## TaNb3As4Se4 [C2]
AM05 results
remark: doubtful: it includes the strain energy of another functional's geometry
formation energy: -0.60 eV/atom

## gamma-GaSe [No. 160], substitutional Zn impurity at the Se site (Zn_Se) (site 2 of 2), 1 of 14 replaced
r2SCAN+D3(BJ) results
substitution energy: 3.70 eV

## HfCrRuAl [No. 216], (110) face, 15.4 Å thin film
PBEsol results
surface energy: 2.47 J/m2

## ordered AlP0.5Sb0.5 [No. 8], substitutional As impurity at the Sb site (As_Sb) (site 1 of 3), with 16.7% arsenic
HSE06 results
lattice constant a: 13.53 Å
lattice constant b: 4.082 Å
lattice constant c: 11.54 Å
mean distance from the doped site to its 4 nearest neighbours: 2.463 Å
change in volume per atom: -2.093 %

## Rb2As3 [No. 69]
r2SCAN results
lattice constant a: 9.213 Å
lattice constant b: 10.15 Å
lattice constant c: 15.32 Å

## AuCuNi3Sn2 [No. 8], (010) face, 3.9 Å thin film
PBEsol results
density of states within about 0.2 eV of the Fermi level: 0.948 states/eV per atom

## gamma-InSe [No. 160], isolated sheet, layer number N = 1
SCAN+rVV10 results
electron effective mass: 0.19 m_e

## LiBaBiICl5 [No. 1]
PBEsol results
volume: 30.6 Å³/atom

## post-perovskite MgGeO3
AM05 results
calculated widest gap near the Fermi level: 2.970 eV
calculated gap between filled and empty levels: 2.970 eV
experiment: MgGeO3 (Pbca): optical gap 5.68 eV (polycrystal, 295 K, diffuse reflectance)

## Fe3Al2Si3 [No. 2], substitutional Sb impurity at the Si site (Sb_Si) (6-fold site), 1 of 12 replaced
AM05 results
remark: doubtful: it includes the strain energy of another functional's geometry
substitution energy: 2.22 eV

## Pd4Ag5 [No. 139]
r2SCAN results
volume: 16.2 Å³/atom

## LaPd6Te2 [I4mm], (100) surface, 4.1 Å film
r2SCAN results
density of states within about 0.2 eV of the Fermi level: 0.558 states/eV per atom

## D022 NbAl3 [No. 139], substitutional Sn impurity at the Al site (Sn_Al) (site 2 of 2), 1 of 27 replaced
PBEsol results
substitution energy: 0.87 eV

## Zn2OS [I-42d], (110) surface, 5.2 Å film
r2SCAN results
electron affinity: 3.86 eV

## Ti4SnBiN2 [No. 187], (11-20) face, 6.4 Å thin film
PBEsol results
calculated band gap: 0.00 eV

## Pt2Pd7 [No. 189], neutral Pt on the Pd site (Pt_Pd) (11-fold site), 27-atom simulation cell
PBEsol results
density of states within about 0.4 eV of the Fermi level: 1.697 states/eV per atom

## MgAg8Sn2 [No. 2], neutral Ag vacancy (V_Ag) (site 1 of 4), 33-atom simulation cell
r2SCAN results
density of states within about 0.4 eV of the Fermi level: 0.276 states/eV per atom

## TiTaW4 [No. 65]
HSE03 results
density of states within about 0.4 eV of the Fermi level: 0.627 states/eV per atom

## Cu2ZnSiSe4 [Pmn21], Ge substituting for Cu, 1 in 8
MACE-MPA-0 (machine-learned potential) results
substitution energy: 1.49 eV

## LaRhNP [No. 129], (100) face, 3.9 Å thin film
mBEEF results
remark: doubtful: it includes the strain energy of another functional's geometry
surface energy: 1.08 J/m2

## M-GdNbO4, substitutional N impurity at the O site (N_O) (3-fold site), 1 of 16 replaced
r2SCAN results
largest spin moment on one atom: 6.752 μB

## MgAlGaSe2Te2 [No. 5]
MS2 results
calculated band gap: 2.15 eV

## BaCuMnSe3 [No. 63], (110) face, 7.6 Å thin film
r2SCAN results
magnetic moment: 0.67 μB/atom

## Sr5Ca2 [C2/m], (110) surface, 10.6 Å film
r2SCAN+D4 results
calculated band gap: 0.00 eV